PET-MAD-S 1.6 (machine-learned potential) run on Pd2Zr2Hf2AgMg (P4mm), (3,3) superlattice finished: enthalpy of formation = -0.38 eV per atom
r2SCAN meta-GGA run on Rb2ZrI6 (Fm-3m) finished: enthalpy of formation = -1.57 eV per atom
HSE06 hybrid DFT run on ZrHfCSe (P-6m2) finished: enthalpy of formation = -1.36 eV per atom
r2SCAN meta-GGA run on lanthanum sulfochloride (P4/nmm) finished: enthalpy of formation = -2.59 eV per atom
PET-OMat-S (machine-learned potential) run on CoRhRu (Pmm2) finished: enthalpy of formation = 0.11 eV per atom
BLYP run on Al2NbTi (P4/mmm), (1,1) superlattice finished: enthalpy of formation = -0.36 eV per atom
DFT (PBEsol) run on ZnY3Mg2 (P-3m1) finished: enthalpy of formation = -0.16 eV per atom
r2SCAN meta-GGA run on hafnon (hafnium(IV) silicate) finished: enthalpy of formation = -3.53 eV per atom [measured: formation enthalpy = -2050 kJ/mol (powder, 298 K, drop solution calorimetry)]
PET-OMat-S (machine-learned potential) run on Fe2PtNi3 (P4/mmm) finished: enthalpy of formation = -0.06 eV per atom
r2SCAN meta-GGA run on Hf4Sc2AsP (Amm2), (1,1) superlattice finished: enthalpy of formation = -0.77 eV per atom
HSE06 hybrid DFT run on ZrVCN (Pmma) finished: enthalpy of formation = -0.93 eV per atom
PET-OMat-S (machine-learned potential) run on CoRhAg (Pmm2) finished: enthalpy of formation = 0.19 eV per atom